Formula, Symmetry, experimental value, Method, Net magnetic moment [μB per atom]
HfCo2Ga, Fm-3m, saturation moment per atom = 0.15 μB, DFT-PBEsol, 0.24